Calculations on CuAlBr4 (I-4) (on the lattice of CuGaBr4) with B1WC yield a theoretical band gap of 4.03 eV. Measurements on unstrained CuAlBr4 (P-42c) find an optical gap of 4.39 eV (powder, diffuse reflectance onset).
With HSE06, we obtain for CdZn4SeTe4 (Imm2, #44) a theoretical band gap of 1.91 eV.
Calculations on Pb2Cd3SeTe4 (I4mm, #107) with PBEsol yield a theoretical band gap of 0.00 eV.
With HSEsol, we obtain for NbMoAl6 (P4/mmm, #123) (-3% uniaxial strain along [001]) a theoretical band gap of 0.00 eV.
With HSE06, we obtain for Mo5Ru3Ni2 (Cm) (at 10 GPa) a theoretical band gap of 0.00 eV.
With BLYP, we obtain for Ti2CrCN2 (Fmm2, #42) (at 8 GPa) a theoretical band gap of 0.00 eV.
With HSE06, we obtain for Mg2Zn2Se3Te (P3m1, #156) (on the lattice of Cd2Zn2Se3Te) a theoretical band gap of 1.61 eV.
With PBEsol, we obtain for Sc3CoMn2 (P4/mmm, #123) a theoretical band gap of 0.00 eV.
Calculations on CrCo (Pm-3m, #221) (on the lattice of CrAl) with PBEsol+DMFT yield a theoretical band gap of 0.00 eV.
With HSE06, we obtain for chalcopyrite CuBSe2 (-1.5% biaxial strain in the (001) plane) a theoretical band gap of 2.53 eV.
Calculations on C20H17N3O3 (P1, #1) (at 0.5 GPa) with HSE06+D3(BJ) yield a theoretical band gap of 4.22 eV.
With HSE06, we obtain for Cs2MnCl5Br (I4mm) (spins up-up-down) a theoretical band gap of 2.01 eV.